{"compound": "orthorhombic Zr3N2O3", "space_group": "Cmc2_1", "system": "ε_biax = +2% in the (100) plane", "method": "GGA-PBEsol", "volume [Å^3/atom]": 14.5}
{"compound": "rock salt hafnium(III) nitride", "method": "GGA-PBE", "volume [Å^3/atom]": 11.6, "measured": "volume 11.53 Å³/atom (diffraction)"}
{"compound": "cubic TiCo", "space_group": "Pm-3m", "method": "GGA-PBEsol", "volume [Å^3/atom]": 12.7}
{"compound": "Cs2Pb2ClBr5", "space_group": "Fmm2", "method": "GGA-PBEsol", "volume [Å^3/atom]": 38.2}
{"compound": "trigonal CdZn2S3", "space_group": "P3m1", "system": "under uniaxial strain of -3.6% in the [1-100] direction", "method": "GGA-PBE", "volume [Å^3/atom]": 21.6}
{"compound": "tetragonal baria (BaO)", "space_group": "P4/nmm", "method": "SevenNet-0 (machine-learned potential)", "volume [Å^3/atom]": 22.3}
{"compound": "hexagonal ScFe3Mn3Sn6", "space_group": "P6mm", "system": "ε_biax = +1.5% in the (0001) plane", "method": "SevenNet-0 (machine-learned potential)", "volume [Å^3/atom]": 17.9}
{"compound": "hexagonal In4O4SeS", "space_group": "P-6m2", "system": "ε_biax = -0.5% in the (0001) plane", "method": "AM05", "volume [Å^3/atom]": 15.5}
{"compound": "1T-titanium(IV) selenide", "space_group": "P-3m1", "method": "vdW-DF-C09", "volume [Å^3/atom]": 21.0, "measured": "volume 21.80 Å³/atom (diffraction)"}
{"compound": "K2NaBiF6", "space_group": "P4/mmm", "system": "at 6 GPa", "method": "GGA-PBEsol", "volume [Å^3/atom]": 16.5}
{"compound": "β-trimagnesium diarsenide", "space_group": "P-3m1", "method": "GGA-PBEsol", "volume [Å^3/atom]": 21.0, "measured": "Mg3As2 (Pn-3m): volume 22.70 Å³/atom (diffraction)"}
{"compound": "tetragonal HfTiN2", "space_group": "P4/mmm", "system": "at p = 4 GPa", "method": "PET-OMat-S (machine-learned potential)", "volume [Å^3/atom]": 10.6}
{"compound": "TaTiNb2Cu4", "space_group": "P4mm", "method": "SevenNet-l3i5 (machine-learned potential)", "volume [Å^3/atom]": 15.0}
{"compound": "LiHTe", "space_group": "Pmc21", "method": "GGA-PBE", "volume [Å^3/atom]": 23.7}
{"compound": "α-quartz silicon(IV) oxide", "system": "under uniaxial strain of -2% in the [0001] direction", "method": "BKS (force field)", "volume [Å^3/atom]": 12.6, "measured": "unstrained SiO2 (P3221): volume 12.55 Å³/atom (diffraction)"}
{"compound": "monoclinic SiGe5P8", "space_group": "Pm", "system": "at p = 4 GPa", "method": "PET-MAD-S 1.6 (machine-learned potential)", "volume [Å^3/atom]": 21.4}
{"compound": "tetragonal niobium oxide trichloride (NbOCl3)", "space_group": "P4_2/mnm", "system": "at p = 1.5 GPa", "method": "LDA", "volume [Å^3/atom]": 19.7, "measured": "NbOCl3 (P42/mnm) at ambient pressure: volume 23.40 Å³/atom (diffraction)"}
{"compound": "trigonal RuCoRh", "space_group": "P3m1", "method": "MACE-MPA-0 (machine-learned potential)", "volume [Å^3/atom]": 13.2}
{"compound": "MoAs", "space_group": "I41md", "method": "CHGNet 0.3.0 (machine-learned potential)", "volume [Å^3/atom]": 16.5}
{"compound": "trigonal Ge7Si", "space_group": "P3m1", "system": "ε_biax = +2% in the (0001) plane", "method": "GGA-PBEsol", "volume [Å^3/atom]": 23.3}
{"compound": "monoclinic YGaAlN3", "space_group": "Cc", "method": "PET-MAD-S 1.6 (machine-learned potential)", "volume [Å^3/atom]": 12.8}
{"compound": "tetragonal Sr2TiNbO6", "space_group": "P4/mmm", "system": "ε_biax = -1.6% in the (110) plane", "method": "PET-OMat-S (machine-learned potential)", "volume [Å^3/atom]": 12.7}
{"compound": "TlSe-type KInS2", "method": "MACE-MPA-0 (machine-learned potential)", "volume [Å^3/atom]": 26.8, "measured": "KInS2 (C2/c): volume 27.91 Å³/atom (diffraction)"}
{"compound": "tetragonal Ni2RhAl3", "space_group": "P4/mmm", "method": "PET-OMat-S (machine-learned potential)", "volume [Å^3/atom]": 12.6}
{"compound": "orthorhombic HfVO4", "space_group": "Cmmm", "system": "under uniaxial strain of +0.75% in the [001] direction", "method": "GGA-PBEsol", "volume [Å^3/atom]": 11.1}
{"compound": "KNa3Ga6", "space_group": "I4mm", "system": "at 4.5 GPa", "method": "r²SCAN", "volume [Å^3/atom]": 21.6}
{"compound": "ReMoS3Se", "space_group": "P3m1", "method": "LDA", "volume [Å^3/atom]": 17.5}
{"compound": "3C-carborundum", "system": "ε_biax = +0.5% in the (001) plane", "method": "GFN1-xTB (tight binding)", "volume [Å^3/atom]": 11.3, "measured": "unstrained SiC (F-43m): volume 10.35 Å³/atom (diffraction)"}
{"compound": "cubic zirconium nitride fluoride (ZrNF)", "space_group": "F-43m", "system": "under uniaxial strain of -1% in the [001] direction", "method": "GGA-PBEsol", "volume [Å^3/atom]": 11.3}
{"compound": "tetragonal TiTaMo6", "space_group": "P4/mmm", "system": "under uniaxial strain of +2% in the [100] direction", "method": "EAM (force field)", "volume [Å^3/atom]": 16.2}
{"compound": "hexagonal Y3Ni13B2", "space_group": "P6/mmm", "system": "at p = 4.5 GPa", "method": "GGA-PBEsol", "volume [Å^3/atom]": 12.0}
{"compound": "hexagonal W3Mo5N8", "space_group": "P-6m2", "method": "PET-OMAD-S (machine-learned potential)", "volume [Å^3/atom]": 9.9}